Calculated properties

CsAuCuCl3 (space group Ama2, no. 40) / HSE06+D3(BJ) / calculated band-gap energy 2.40 eV
KNaNb2O6 (space group R3, no. 146) / r²SCAN / calculated band-gap energy 4.33 eV
In3AlP4 (space group R3m, no. 160) / PBE / calculated band-gap energy 1.08 eV [experiment: In3AlP4 (alloy, P63mc): band gap = 2.05 eV (nanostructure, 300 K, cathodoluminescence)]
Cd2P2O7 (space group C2/m, no. 12), in the unit cell of Cd2V2O7 / PBEsol / calculated band-gap energy 2.14 eV
Nb4VC2N3 (space group Cm, no. 8) / PBE / calculated band-gap energy 0.00 eV
BN (space group Fmm2, no. 42) / GW (G₀W₀@PBE) / calculated band-gap energy 4.96 eV [experiment: BN (h-BN, P63/mmc): band gap = 6.1 eV]
ZrSi2O6 (space group C2, no. 5), +3.6% [010] uniaxial strain / PBE0@PBE / calculated band-gap energy 7.68 eV
ZrSiO4 (space group Pmn21) / HSE06@PBE / calculated band-gap energy 4.58 eV [experiment: ZrSiO4 (I41/amd): band gap = 7.1 eV (estimate from synchrotron-excited luminescence spectra)]
MgZnO2 (space group R-3m, no. 166), biaxially strained by +2.4% in the (0001) plane, cell otherwise fixed / HSE06@PBE / calculated band-gap energy 4.12 eV [experiment: Mg0.5Zn0.5O (alloy): band gap = 4.5 eV (film)]
tetragonal Ruddlesden-Popper Sr3Hf2O7 (space group I4/mmm), at 4.5 GPa / HSE06 / calculated band-gap energy 5.26 eV
AuSbO2 (space group R-3m, no. 166) / PW91 (remark: doubtful: the gap is so narrow that the bands may be crossed or inverted) / calculated band-gap energy 0.06 eV
Ba2LaFe3O9 (space group P-3m1, no. 164), -1% [11-20] uniaxial strain / LDA / calculated band-gap energy 0.00 eV